{"compound": "trirutile magnesium tantalate", "system": "Co(Mg), 1 in every 4 substituted", "method": "r²SCAN", "calculated maximum bandgap in the neighbourhood of the Fermi energy [eV]": 1.658, "calculated gap between the highest occupied and lowest unoccupied levels [eV]": 1.658, "measured": "MgTa2O6 (P42/mnm): optical gap = 4.28 eV (at an unstated temperature, from the absorption edge in transmission, on a single crystal)"}